Ca3Mn2W2O12 (P1) was studied in r2SCAN+U, where its density equals 5.81 g cm⁻³ and its E<sub>compound</sub> − E<sub>competing</sub> phases equals 81 meV/atom.

yttrium magnesium aluminum carbide (YMg<sub>5</sub>Al<sub>9</sub>C<sub>10</sub>) (P1, triclinic) was studied in r2SCANh, where its atomic volume equals 12 Å³ per atom.

Within DFT-HSE06, magnesium mercury cadmium antimonide (Mg<sub>3</sub>HgCd<sub>2</sub>Sb<sub>12</sub>) (C2, monoclinic) is found to have a theoretical band-gap energy of 0.9 eV.

Within DFT-r2SCAN, yttrium tantalum oxide (YTa<sub>2</sub>O<sub>6</sub>) (Pmc2<sub>1</sub>, orthorhombic) (wavelength: 633, thickness: 10) is found to have a polarization-dependent reflectance difference (633 nm) of 9 points, a spectrally averaged (400–700 nm) volume-normalised absorption of a small nanosphere in water of 5.5 μm² per μm³, a spectrally averaged (700–1350 nm) volume-normalised absorption of a small nanosphere in water of 22.3 μm² per μm³ and an average interband ε<sub>2</sub> from 800 to 2500 nm of 7.0.

PtGaSnIrS<sub>2</sub> (P2<sub>1</sub>, monoclinic) (wavelength: 248) was studied in DFT-HSE06, where its HSE06 refractive index at 248 nm equals 2.88 and its double refraction at 248 nm calculated from HSE06 hybrid-functional bands equals 0.547.

Within r2SCAN+U, strontium copper oxide (Sr<sub>3</sub>Cu<sub>4</sub>O<sub>8</sub>) (P2<sub>1</sub>/c, monoclinic) is found to have a bulk modulus B<sub>0</sub> of 95 GPa.

calcium bismuth oxide (CaBi<sub>2</sub>O<sub>6</sub>) (P-31m, trigonal) was studied in r2SCAN+rVV10, where its bulk modulus B<sub>0</sub> equals 95 GPa.

Within r2SCAN+rVV10, Na2SbBr5 (C2) is found to have a density of 3.79 g cm⁻³, an E<sub>compound</sub> − E<sub>competing</sub> phases of 50 meV/atom and an energy of cohesion of 2.73 eV per atom.

Within DFT-r2SCAN, La2NiCu3Si4 (P-4m2) is found to have a total magnetic moment per atom of 0.0 μB per atom.

Within r2SCAN+rVV10, CsNaY<sub>3</sub>(O<sub>2</sub>)F<sub>9</sub>(010) surface (Amm2, orthorhombic) is found to have a surface formation energy of 0.8 J m⁻².

The (010) face of Pd<sub>4</sub>Ag<sub>3</sub>Hg intermetallic (Pmmm, orthorhombic) was studied in DFT-r2SCAN, where its surface formation energy equals 1.2 J m⁻².

tantalum tungsten germanide (TaWGe) (Ima2, orthorhombic) was studied in DFT-r2SCAN, where its E<sub>form</sub> equals 0.0 eV per atom.

Within r2SCAN+rVV10, MnGe3Te4 (R3m) is found to have a theoretical minimum direct band gap of 0.58 eV.

Tm<sub>3</sub>O<sub>4</sub>F (C2/m, monoclinic) was studied in DFT-r2SCAN, where its density equals 9.62 g cm⁻³ and its E<sub>compound</sub> − E<sub>competing</sub> phases equals 52 meV/atom.

Within phonons at Γ and the response to a field (r2SCAN), Hf<sub>2</sub>IrCuSn<sub>2</sub> intermetallic (I-42d, tetragonal) (temperature: 600, bands: hse06, carriers: electrons, doping: 19) is found to have an ε<sub>s</sub> (AMSET input) of 23.8 and an effective PO phonon energy ħω_PO of 24 meV.

Within DFT-r2SCAN, scandium zirconium nitride (ScZr<sub>6</sub>N<sub>8</sub>) (Fm-3m, cubic) is found to have a polarization-dependent reflectance difference (633 nm) of 0 points, an average interband ε<sub>2</sub> from 800 to 2500 nm of 0.2, a spectrally averaged (700–1350 nm) volume-normalised absorption of a small nanosphere in water of 27.3 μm² per μm³ and a spectrally averaged (400–700 nm) volume-normalised absorption of a small nanosphere in water of 12.3 μm² per μm³.

Within r2SCAN+rVV10, ZnIrSbS<sub>2</sub> (Pca2<sub>1</sub>, orthorhombic) is found to have a bulk modulus B<sub>0</sub> of 124 GPa.

hafnium oxide (Hf<sub>2</sub>O<sub>3</sub>) (P-4m2, tetragonal) was studied in DFT-r2SCAN, where its shear modulus equals 135 GPa and its elastic modulus equals 345 GPa.

Within Meep, on r2SCAN with the gap of HSE06, lead molybdenum oxide (Pb<sub>3</sub>MoO<sub>6</sub>) (P-1, triclinic) (gap: HSE06, wavelength: 200, period: 100, width: 30, height: 150) is found to have a WGP extinction ratio at λ = 200 nm of 40.5 dB and a TM transmittance of the wire grid at 200 nm of 28 %.

Within DFT-r2SCAN, RbBaP (Pbcn) is found to have an ion-clamped dielectric constant (r²SCAN) of 6.21.

In the lab, GeSe (Pnma) shows a volume of 22.57 Å³/atom (diffraction). rhombohedral GeSe (R3m, rhombohedral) was studied in DFT-HSE06, where its atomic volume equals 23 Å³ per atom.

Within DFT-r2SCAN, manganese iron germanide (Mn<sub>3</sub>FeGe<sub>4</sub>) (R3, rhombohedral) is found to have an E<sub>form</sub> of 0.0 eV per atom.

Within r2SCAN+rVV10, barium silver cadmium antimonide (Ba<sub>9</sub>AgCd<sub>4</sub>Sb<sub>9</sub>) (Pmc2<sub>1</sub>, orthorhombic) (temperature: 300) is found to have a r2SCAN BTE 4ph share of heat-carrying phonon scattering at T = 300 K of 8.1 % and a κ-weighted median phonon MFP (r2SCAN, BTE, 300 K) of 20.2 nm.

Hf<sub>2</sub>TaPt<sub>6</sub> intermetallic (Cmcm, orthorhombic) was studied in DFT-r2SCAN (remark: with spin-orbit coupling), where its E<sub>compound</sub> − E<sub>competing</sub> phases equals 46 meV/atom.

Within r2SCAN+rVV10, Sr<sub>2</sub>LaY<sub>2</sub>Se<sub>4</sub>I<sub>2</sub> (I4mm, tetragonal) (remark: the magnetic order is undecided) is found to have a total magnetic moment per atom of 0.0 μB per atom.

Rb<sub>2</sub>GaAlSn<sub>4</sub> intermetallic (P2<sub>1</sub>, monoclinic) was studied in AMSET without the carriers' screening of phonons (r2SCAN's bands fitted to HSE06's, with spin-orbit coupling), where its μ<sub>p</sub> from AMSET at 600 K and 10¹⁹ holes/cm³ equals 69 cm²/(V s).

Zr3CuO (Cmcm) was studied in linear response in r2SCAN, where its r2SCAN e-ph coupling parameter λ (incl. SOC correction, if any) equals 0.73.

GeSiSe3 (C2/m) was studied in AMSET without the carriers' screening of phonons (r2SCAN's bands fitted to HSE06's, with spin-orbit coupling), where its electron mobility at 600 K (AMSET) equals 41 cm²/(V s), its Seebeck coefficient calculated with AMSET at 600 K and an electron concentration of 10¹⁹ cm⁻³ equals -311 μV K⁻¹, its electron drift mobility along the second-best axis at T = 600 K from AMSET equals 31 cm²/(V s), its electron POP scattering rate at 600 K (undoped crystal) equals 96.1 per ps, its polar optical phonon (POP) fraction of intrinsic electron scattering at 600 K equals 88 % and its AMSET n-type conductivity at 600 K for n = 10¹⁹ cm⁻³ equals 54 S/cm.

Hf<sub>4</sub>C<sub>3</sub>N (Pm-3m, cubic) was studied in r2SCAN, from the optical spectrum, where its free-carrier plasma energy equals 5.03 eV.

Within Boltzmann equation in PET-MAD, on a structure that the potential relaxed and DFT didn't, potassium barium aluminum telluride (KBa<sub>2</sub>AlTe<sub>4</sub>) (P-42<sub>1</sub>c, tetragonal) (temperature: 300) is found to have an off-diagonal share of the lattice thermal conductivity at 300 K in an MLIP-based BTE calculation of 25.00 %, a four-phonon scattering fraction for heat-carrying phonons at 300 K (BTE, MLIP) of 19.0 %, a MLIP-BTE mean free path Λ<sub>50</sub> at 50% thermal conductivity accumulation at 300 K of 7.0 nm, a lattice thermal conductivity along the a axis at 300 K from the Boltzmann transport equation with a machine learning interatomic potential of 0.70 W m-1 K-1, a b-axis lattice thermal conductivity at 300 K (machine-learned interatomic potential, phonon BTE) of 0.70 W m-1 K-1 and a κ<sub>ph</sub> ∥ c (300 K, BTE, ML potential) of 0.32 W m-1 K-1.

bismuth niobium oxide (BiNbO<sub>4</sub>) (C2/c, monoclinic) was studied in DFT-r2SCAN (remark: with spin-orbit coupling), where its E<sub>compound</sub> − E<sub>competing</sub> phases equals 32 meV/atom.

Li2MgCdBi2 (P-4m2) was studied in DFT-HSE06 (remark: without spin-orbit coupling), where its theoretical band-gap energy equals 0.3 eV.